Simulation summary

- CdZnSSe in P3m1, #156: DFT-LDA heat of formation -0.6 eV/atom
- hcp Ag in P63/mmc: revPBE+D3(BJ) calculated electronic band gap 0.0 eV [experimental value: Ag (Fm-3m): band gap = 0 eV (a metal, no gap)]
- AlB2As3 in P-6m2, at 8 GPa: r2SCAN meta-GGA density of states within about 0.4 eV of the Fermi energy 0.244 states/eV per atom
- MnS2 in R-3m, #166: rev-vdW-DF2 average volume per atom 18 A^3/atom [experimental value: MnS2 (Pa-3): volume = 18.76 Å³/atom (diffraction)]
- CrB-type CuZr: rev-vdW-DF2 density of states within about 0.2 eV of the Fermi energy 0.967 states/eV per atom, average band velocity magnitude at EF 2.416 10⁵ m/s
- fluorite-type CoSi2 in Fm-3m, #225, biaxial ε∥ = -1.2%, (001) plane: PW91 density of states within about 0.2 eV of the Fermi energy 0.347 states/eV per atom, average band velocity magnitude at EF 7.358 10⁵ m/s, strain-induced change in total energy 2.152 meV per atom
- YScInN3 in Imm2, #44: PET-OMat-S+D3(BJ) (machine-learned potential) lowest zone-center optical phonon frequency (negative if imaginary) 123.6 cm-1
- TiCrC2 in P4/mmm, #123: MACE-MPA-0 (machine-learned potential) (remark: not the ground state) G_VRH 156.0 GPa, VRH Young's modulus 390.9 GPa, stiffness matrix element C11 477.3 GPa, stiffness matrix element C12 202.1 GPa, stiffness matrix element C13 131.8 GPa, stiffness matrix element C33 488.1 GPa